DFT results

| Compound | Space group | Case | Functional | Remark | Result | experiment |
|---|---|---|---|---|---|---|
| B2 LaMg | - | - | vdW-DF-cx | - | density of states within about 0.2 eV of the Fermi level 0.967 states/eV per atom; mean Fermi velocity 3.926 10⁵ m/s | - |
| TiCl2 | P-3m1, #164 | - | DFT (LDA) | - | density of states within about 0.2 eV of the Fermi level 0.676 states/eV per atom | - |
| LaScO3 | P21/m | on the lattice of LaYO3 | PW91 | - | calculated band gap 4.0 eV | unstrained LaScO3 (Pnma): band gap 6.0 eV (onset of optical conductivity) |
| rock salt TiN | - | (001)-plane biaxial strain: -0.75% | PBE+D3(BJ)-ATM | - | calculated band gap 0.0 eV | unstrained TiN (rock-salt (B1), Fm-3m): band gap 0 eV (a metal, no gap) |
| Hg4S3Te | Cm | at 4 GPa | DFT (LDA) | - | volume 24 Å³/atom | - |
| Sn3Si7 | I-4m2, #119 | - | DFT-r2SCAN | - | density of states within about 0.2 eV of the Fermi level 0.116 states/eV per atom | - |
| Bi3SbS6 | R-3m, #166 | - | MACE-MPA-0+D3(BJ) (machine-learned potential) | - | lowest optical phonon at the zone centre (negative if imaginary) 46.79 cm⁻¹ | - |
| TaTe2 | - | free-standing 2D crystal, under an in-plane biaxial strain of +4.5% | DFT-PBE | - | lowest optical phonon at the zone centre (negative if imaginary) 85.98 cm⁻¹ | - |
| Rb2AgYCl6 | Fm-3m, #225 | - | DFT-r2SCAN | - | calculated smallest direct gap 4.568 eV | - |
| FeIrPt2 | Fm-3m | on the lattice of FeIrNi2 | WC | - | density of states within about 0.2 eV of the Fermi level 1.005 states/eV per atom; mean Fermi velocity 3.813 10⁵ m/s; spin polarisation near the Fermi level -7.16 %; largest spin moment on one atom 2.299 μB | - |
| HfSeTe | - | free-standing 2D crystal, under an in-plane biaxial strain of +1.2% | DFT-r2SCAN | - | calculated smallest direct gap 1.080 eV | - |
| Cd3GeS4 | R3m, #160 | - | DFT-PBE | - | density of states within about 0.2 eV of the Fermi level 0.102 states/eV per atom | - |
| cubic perovskite CsGeI3 | - | - | DFT-r2SCAN | - | density 4.596 g/cm³; mean distance to the nearest neighbour 3.227 Å; lattice constant a 5.961 Å; mean distance from the Ge site to its 6 nearest neighbours 2.981 Å | a = 6.05 Å (cubic perovskite, 573 K) |
| zinc blende MgSe | - | - | PBEsol+D3(BJ) | - | shear modulus (Hill average) 14.81 GPa; Young's modulus (Hill average) 40.52 GPa; elastic constant C11 62.05 GPa; elastic constant C12 45.69 GPa; elastic constant C44 22.03 GPa | - |
| CaFeF4 | I4/mcm | - | DFT-PBE | - | calculated band gap 0.5 eV | - |
| Mg2GeO2S2 | Cm, #8 | - | PBE+D3(BJ) | - | calculated band gap 1.0 eV | - |
| ZrSi | Fm-3m | - | SevenNet-l3i5 (machine-learned potential) | - | volume 20 Å³/atom | ZrSi (Cmcm): volume 17.49 Å³/atom (diffraction) |
| RuNiSi2 | P21 | - | DFT-PBEsol | - | formation energy -0.7 eV/atom | - |
| Li4PdCdGa2 | R3m, #160 | - | DFT-PBE | - | formation energy -0.4 eV/atom | - |
| merenskyite (PdTe2) | - | - | rev-vdW-DF2 | - | density of states within about 0.2 eV of the Fermi level 0.511 states/eV per atom | - |
| In4P2NSb | R3m, #160 | (0001)-plane biaxial strain: +0.5% | DFT-r2SCAN | - | volume 25 Å³/atom | - |
| In2SbBi | R3m, #160 | (0001)-plane biaxial strain: -0.8% | PBE+D3(BJ) | - | volume 37 Å³/atom | - |
| Cs2AuInBr6 | I4/mmm, #139 | - | DFT-r2SCAN | doubtful: it includes the strain energy of another functional's geometry | formation energy -1.4 eV/atom | - |
| Au2As2S3TeSe2 | Cm, #8 | - | PBE+rVV10L | doubtful: it includes the strain energy of another functional's geometry | formation energy 0.0 eV/atom | - |
| SnGeO4 | Cmmm, #65 | +1.5% uniaxial deformation along [010] | HSE06@PBE | - | calculated band gap 2.3 eV | - |
| B1 PbSe | - | relaxed from the rocksalt structure | r²SCAN+rVV10 | - | energy relative to the Cmcm structure -34.21 meV/atom | - |
| anti-Ruddlesden-Popper Sr4P2O | I4/mmm, #139 | - | DFT-r2SCAN | - | volume 26 Å³/atom | - |
| ZrNb3Si2Ge2 | Pmm2, #25 | - | DFT-r2SCAN | - | density of states within about 0.2 eV of the Fermi level 0.452 states/eV per atom | - |
| Cd3HgS3Se | P3m1, #156 | - | PET-OMat-S (machine-learned potential) | - | bulk modulus 50 GPa | - |
| Na2NbBiO6 | R-3, #148 | - | revPBE | - | hole mass (harmonic mean over directions) 3.734 m_e | - |
| Co2ZrSi2 | I4/mmm, #139 | -0.75% uniaxial deformation along [110] | DFT-PBEsol | without LO-TO splitting | highest zone-center phonon 515 cm-1 | - |
| wurtzite BeTe | P6_3mc, #186 | - | DFT-r2SCAN | - | formation energy -0.5 eV/atom | - |